First-principles data

DFT-PBE predicts that GaAl5PAs5 in P3m1, No. 156 (under biaxial strain of -1.5% in the (0001) plane) has a DOS within ~0.4 eV of EF of 0.287 states/eV per atom, a ΔE vs. the undeformed cell of 4.167 meV atom⁻¹ and an average of the two in-plane principal stresses (tension taken as positive) of -2.282 GPa. DFT-PBE predicts that Mg3ZnO4 (magnesium zinc oxide) in P4/mmm, No. 123 (uniaxial strain ε = -3.6% along [001]) has an atomic volume of 9.6 Å³ per atom. In experiments on ZnS (P63mc), the volume is 19.71 Å³/atom (8-layer polytype, diffraction). Stillinger-Weber (force field) gives 8H-zinc sulfide an atomic volume of 19.7 Å³ per atom. DFT-r2SCAN gives LiAuB2C2 in P-3m1, No. 164 (cell parameters taken from LiAgB2C2) a DOS within ~0.2 eV of EF of 0.206 states/eV per atom. DFT-PBE predicts that Sn2Ge4Se3Te3 in Cm, No. 8 has a theoretical smallest direct gap of 0.605 eV. DFT-PBE gives MoCoSi in F-43m (-3% biaxial strain in the (001) plane) a theoretical bandgap of 0.00 eV. DFT-PBEsol predicts that TiMoSi (titanium molybdenum silicide) in P3m1, No. 156 has a ΔHf of -0.10 eV atom⁻¹. DFT-PBEsol gives tetragonal titanium hydride a DOS within ~0.2 eV of EF of 0.376 states/eV per atom, an avg. Fermi velocity vF of 2.479 10⁵ m/s, a polycrystalline shear modulus in the Voigt-Reuss-Hill approximation of 26.75 GPa, a VRH-averaged elastic modulus E of 75.77 GPa, a C11 of 237.1 GPa and a C12 of 109.7 GPa. DFT-PBEsol gives Ni3ISn2N in R3m (-1% uniaxial strain along [1-100]) a DOS within ~0.2 eV of EF of 0.466 states/eV per atom, a ΔE vs. the undeformed cell of 0.262 meV atom⁻¹ and a uniaxial tensile stress (negative in compression) of -0.476 GPa. As measured, SiSe2 (phase not stated) has a band gap of 2.4 eV. DFT (LDA) gives silicon diselenide in Ibam, No. 72 (remark: doubtful: it relaxed to a cell whose proportions differ from the given one's by over 8%) a theoretical bandgap of 1.32 eV. PW91 gives CaCu5-type lanthanum pentanickel (under biaxial strain of +1.6% in the (0001) plane) a DOS within ~0.2 eV of EF of 0.995 states/eV per atom, a spin polarization ratio near the Fermi energy of -31.88 % and a maximum atom-resolved spin moment of 0.328 μ_B. DFT (LDA) gives GaAlAsSb in P3m1, No. 156 (remark: without LO-TO splitting) a top zone-centre optical mode of 361 cm^-1. DFT-PBE predicts that intermetallic CoCu3Al3 in Imm2, No. 44 (+2.25% (100) biaxial strain, out-of-plane dimension fixed) has a DOS within ~0.2 eV of EF of 0.399 states/eV per atom. PET-OMat-S (machine-learned potential) gives CdCu3O4 in Pm (+2.4% biaxial strain in the (001) plane) an atomic volume of 12.7 Å³ per atom. PBE+D3(BJ) predicts that VSn2S3Se3 in P3m1 (-3% biaxial strain in the (0001) plane, other dimensions held) has a mean nearest-neighbour distance of 2.542 Å, a smallest first-neighbour distance of sulfur of 2.539 Å and a distance from sulfur to the furthest atom in its first coordination sphere of 2.543 Å. DFT-PBE predicts that HfPbCSn in P3m1, No. 156 has a DOS within ~0.2 eV of EF of 0.664 states/eV per atom. DFT-PBEsol predicts that W2MoN3 in P-6m2 (-1% uniaxial strain along [1-100]) has a length of lattice vector a of 2.828 Å, a lattice parameter c of 8.623 Å, a theoretical density of 13.98 g/cm3, a mean nearest-neighbour distance of 2.154 Å, a smallest first-neighbour distance of molybdenum of 2.210 Å and a distance from molybdenum to the furthest atom in its first coordination sphere of 2.218 Å. HSE06@PBE predicts that GaAl2As2P in Cm, No. 8 (uniaxial strain ε = +1.2% along [100]) has a theoretical smallest direct gap of 2.245 eV. PBE+D3(BJ) predicts that In4Te2SeS in P3m1, No. 156 (remark: doubtful: the gap is so narrow that the bands may be crossed or inverted) has a theoretical smallest direct gap of 0.162 eV. PBE+U predicts that Ca2NiB2O6 in P2_1/c, No. 14 has a net magnetic moment μ of 0.18 μB/atom. r2SCANh predicts that MgMnSe2 (magnesium manganese selenide) in P-4m2, No. 115 (pressure: 0.5 GPa) has a maximum atom-resolved spin moment of 4.414 μ_B. rev-vdW-DF2 predicts that MoCrO6 (molybdenum chromium oxide) in Amm2, No. 38 has a theoretical density of 3.611 g/cm3, a mean nearest-neighbour distance of 1.693 Å, a length of lattice vector a of 6.914 Å, a lattice constant b of 5.714 Å, a lattice parameter c of 5.680 Å and a mean bond length between the Mo site and its 6 nearest neighbours of 1.980 Å. HSE06@PBE gives SnSiGe2O8 in P-1, No. 2 (+1% (001) biaxial strain, out-of-plane dimension fixed) a theoretical smallest direct gap of 3.518 eV. DFT-PBEsol gives intermetallic Au2AgSn3 in P-3m1, No. 164 a DOS within ~0.4 eV of EF of 0.347 states/eV per atom.